Computed values

Q: What does non-SCC DFTB (tight binding) give for orthorhombic tridymite (SiO2) (C2221) (+3% biaxial strain in the (100) plane, other dimensions held)?
A: The energy relative to the unstrained cell is 8.477 meV/atom and the mean in-plane stress, positive in tension is 3.213 GPa.

Q: What does HSE give for a two-dimensional structure of ZrSnS$_4$ (same cell size and shape as ZrSnSe$_4$)?
A: The calculated band gap is 1.3 eV.

Task: estimate the LDA result for Ni4N (Pm-3m).
Answer: volume 10 Å³ per atom

Q: What does r²SCAN+rVV10 give for FeCoSn2 (P6/mmm)?
A: The density of states within about 0.4 eV of the Fermi level is 0.708 states/eV per atom, the spin polarisation near the Fermi level is -27.46 % and the largest spin moment on one atom is 2.550 μB.

Task: estimate the LDA (VWN) result for Mg$_5$ZnO$_6$ (P2/m, monoclinic).
Answer: calculated smallest direct gap 3.529 eV

Task: estimate the r²SCAN+D3(BJ) result for TiSn2SSe5 (P3m1) (+1.5% uniaxial strain along [11-20]).
Answer: volume 25 Å³ per atom

Q: What does GGA-PBEsol give for HfSiS (P4/nmm, tetragonal)?
A: The bulk modulus is 147 GPa.

Q: What does GGA-PBEsol give for CaCuF$_4$ (I4/mcm, tetragonal)?
A: The mean electron effective mass is 2.60 electron masses.

Task: estimate the GGA-PBE result for C16 Zr$_2$Ni (I4/mcm, tetragonal) (-3% axial strain in the [100] direction).
Answer: volume 18 Å³ per atom
Measurements on unstrained Zr2Ni (I4/mcm) find a volume of 18.47 Å³/atom (diffraction).

Q: What does PBE+D3(BJ) give for GaAlSe$_3$ (Cm, monoclinic) (remark: doubtful: it includes the strain energy of another functional's geometry)?
A: The formation energy is -0.6 eV per atom.

Task: estimate the GGA-PBE result for K$_2$MoCl$_3$Br$_3$ (R3m, rhombohedral) (-2.25% axial strain in the [0001] direction).
Answer: density of states within about 0.2 eV of the Fermi level 0.611 states/eV per atom, spin polarisation near the Fermi level 100 %, largest spin moment on one atom 1.630 μB, energy relative to the unstrained cell 1.108 meV/atom and uniaxial stress, positive in tension -0.424 GPa

Task: estimate the r²SCAN result for Ca2LaNbO6 (Fm-3m) (remark: doubtful: it includes the strain energy of another functional's geometry).
Answer: formation energy -2.9 eV per atom

Q: What does GGA-PBEsol give for ordered PbZr$_{0.5}$Ti$_{0.5}$O$_3$ (P2$_1$/c, monoclinic)?
A: The hole mass (harmonic mean over directions) is 0.584 m_e.

Q: What does PET-OMAD-S (machine-learned potential) give for In2AlAs3 (P-3m1)?
A: The shear modulus (Hill average) is 28.33 GPa, the Young's modulus (Hill average) is 74.75 GPa, the elastic constant C11 is 106.5 GPa, the elastic constant C12 is 42.68 GPa, the elastic constant C13 is 56.32 GPa and the elastic constant C33 is 97.36 GPa.

Q: What does GGA-PBEsol give for SnCSi$_{14}$ (P$\bar{4}$2m, tetragonal)?
A: The bulk modulus is 97 GPa.

Q: What does GGA-PBE give for Zn2SnGeO6 (R3) (-1.5% biaxial strain in the (0001) plane)?
A: The volume is 11 Å³ per atom.

Task: estimate the GGA-PBEsol result for InBP$_2$ (R3m, rhombohedral) (at a pressure of 1.5 GPa).
Answer: change in volume -1.803 %

Q: What does GGA-PBE give for MnPtGe (P63/mmc) (spins ferromagnetic)?
A: The net magnetic moment is 1.2 μB per atom.
In the lab, MnPtGe (P-62c) shows a saturation moment per atom of 1.1 μB (powder, 1.8 K, SQUID magnetometry).

Task: estimate the r²SCAN result for InFeO$_3$ (R3c, rhombohedral) (FM).
Answer: density of states within about 0.2 eV of the Fermi level 0.366 states/eV per atom, spin polarisation near the Fermi level -35.13 % and largest spin moment on one atom 3.897 μB

Q: What does LAK give for KFeHf$_2$O$_6$ (Amm2, orthorhombic) (remark: not the ground state)?
A: The net magnetic moment is 0.5 μB per atom.

Task: estimate the LDA result for a two-dimensional structure of Si$_3$C$_5$ (ε$_{biax}$ = +0.8% in plane) (remark: doubtful).
Answer: electron affinity 4.4 eV

Q: What does r²SCAN give for B20 CoGe (P2$_1$3, cubic) (at a pressure of 4 GPa)?
A: The lowest optical phonon at the zone centre (negative if imaginary) is 146.3 cm⁻¹.

Task: estimate the r²SCAN result for HfMoCN (P$\bar{6}$, hexagonal).
Answer: lattice constant a 5.296 Å, lattice constant c 5.868 Å, density 10.50 g/cm³, mean distance to the nearest neighbour 2.097 Å, shortest distance from N to its first shell of neighbours 2.112 Å and longest distance from N to its first shell of neighbours 2.209 Å

Q: What does Tersoff (force field) give for ordered Si$_{0.5}$Ge$_{0.5}$ (Pmma, orthorhombic) (under biaxial strain of -1% in the (100) plane)?
A: The energy relative to the unstrained cell is 2.533 meV/atom and the mean in-plane stress, positive in tension is -1.932 GPa.

Q: What does HSE06@PBE give for Ga$_2$AlN$_3$ (R3, rhombohedral)?
A: The calculated band gap is 3.7 eV.
In the lab, Ga2AlN3 (alloy, P63mc) shows a band gap of 4.09 eV (film, photoluminescence peak).

Q: What does GFN1-xTB (tight binding) give for ordered W$_{0.5}$Mo$_{0.5}$S$_{1.5}$Se$_{0.5}$ (Cm, monoclinic) (under biaxial strain of +1.5% in the (100) plane) (remark: doubtful: it relaxed to a cell whose proportions differ from the given one's by over 8%)?
A: The calculated band gap is 1.2 eV.

Task: estimate the GGA-PBE result for ZrTi3N4 (R-3m).
Answer: volume 10 Å³ per atom

Task: estimate the LDA result for a two-dimensional structure of AlS.
Answer: mean in-plane Young's modulus of the sheet 38.86 N/m

Q: What does GGA-PBEsol give for Co$_3$Cu$_3$Sn$_2$ (Pmm2, orthorhombic)?
A: The longest distance from Co to its first shell of neighbours is 2.792 Å.

Task: estimate the GGA-PBE result for Sr$_2$HfSnO$_6$ (C2/m, monoclinic) (at a pressure of 1.5 GPa).
Answer: volume 14 Å³ per atom

Task: estimate the PBE+D4 result for In$_3$P$_2$As (Imm2, orthorhombic).
Answer: lowest optical phonon at the zone centre (negative if imaginary) 53.68 cm⁻¹

Task: estimate the PET-OMat-S (machine-learned potential) result for MnFePd$_3$Ni$_3$ (Amm2, orthorhombic).
Answer: volume 13 Å³ per atom